Within r2SCAN+rVV10, EuLuO2(OH)2 (No. 11) is found to have a volume of 11 A^3/atom.
Within vdW-DF3-opt2, Cs2NaAlP2 (No. 72) is found to have a volume of 28 A^3/atom.
Within DFT-PBE, Na3VF6 (P21/c) is found to have a volume of 13 A^3/atom. Experiment gives it a volume of 12.56 Å³/atom (diffraction).
Within DFT-PBE, clinopyroxene MgGeO3 (C2/c) is found to have a volume of 11 A^3/atom. Experiment gives it a volume of 10.88 Å³/atom (293 K, diffraction).